First-principles data

defect chalcopyrite HgAl2Se4, at 2 GPa | PBE0 | calculated smallest valence-to-conduction band gap at the same k-point: 3.232 eV
indium aluminum selenide InAlSe3 (space group C2/m), +1.5% uniaxial strain along [100] | DFT-PBEsol | E_strained − E_unstrained: 0.603 meV per atom | σ_uniaxial (tensile > 0): 0.552 GPa
Pt3SeS5, two-dimensional crystal, +2.25% biaxial strain in its plane | HSE06@PBE (remark: doubtful) | electron affinity: 4.6 eV
lithium palladium gallium chloride LiPdGaCl6 (space group P-31c) | DFT-r2SCAN | density of states within about 0.4 eV of the Fermi energy: 0.496 states/eV per atom
SrPbHf2O6 (space group P42/mcm) | mBJ | hole effective mass (harmonic mean over directions): 0.700 m_e
cubic BaTiO3 (space group Pm-3m) | PET-MAD-S 1.6+D3(BJ) (machine-learned potential) | mean atomic volume: 13 Å³/atom; vs expt.: volume = 12.86 Å³/atom (diffraction)
SiGe5Sb8 (space group Pm) | LAK | density of states within about 0.4 eV of the Fermi energy: 0.315 states/eV per atom
lead tin oxide PbSnO3 (space group P4mm), on the lattice of PbTiO3 | revPBE | calculated band-gap energy: 2.0 eV; vs expt.: unstrained PbSnO3 (Fd-3m): band gap = 2.8 eV (powder, UV-vis diffuse reflectance)
intermetallic WAg (space group Cmme) | DFT-PBE | density of states within about 0.2 eV of the Fermi energy: 0.485 states/eV per atom | mean magnitude of the group velocity on the Fermi surface: 5.674 10⁵ m/s
L12 MnZn3, on the lattice of VZn3 | SevenNet-l3i5 (machine-learned potential) | isotropic shear modulus μ (Hill approximation): 24.29 GPa | Hill-averaged Young's modulus: 67.28 GPa | C11: 111.7 GPa | C12: 90.31 GPa | C44: 41.72 GPa | ν (Hill average): 0.385
HfZrCN (space group P3m1) | DFT-r2SCAN | calculated band-gap energy: 0.0 eV
barium zirconium tin oxide Ba2ZrSnO6 (space group Fm-3m) | DFT-PBEsol (remark: doubtful: two programs disagree under PBEsol) | wavenumber of the lowest-lying optical phonon at the Brillouin zone centre (negative if imaginary): 34.59 cm-1